Simulation summary

Task: estimate the EAM (force field) result for hcp Al in P63/mmc.
Answer: V/N 17.1 Å^3/atom
Measurements on Al (Fm-3m) find a volume of 16.41 Å³/atom (diffraction).

Task: estimate the DFT-PBEsol result for Co2PtNi2 in R3m (+2.4% biaxial strain in the (0001) plane).
Answer: V/N 12.0 Å^3/atom